rhombohedral BeCd<sub>3</sub>Te<sub>5</sub>Zn (R3m) by SOGGA => calculated minimum direct energy gap 0.905 eV
monoclinic ordered PbSe<sub>0.75</sub>S<sub>0.25</sub> (Cm) by HSE06 => calculated minimum direct energy gap 1.597 eV
hexagonal K<sub>3</sub>P (potassium phosphide) (P6<sub>3</sub>/mmc) by GLLB-SC => calculated minimum direct energy gap 2.436 eV
trigonal BaCu<sub>2</sub>Se<sub>2</sub> (P-3m1), at the lattice parameters of SrCu<sub>2</sub>Se<sub>2</sub> by LDA => calculated minimum direct energy gap 0.944 eV [experimental value: BaCu2Se2 (Pnma): optical gap = 1.8 eV (roughly, at room temperature, by optical transmission and diffuse reflectance, on a polycrystal)]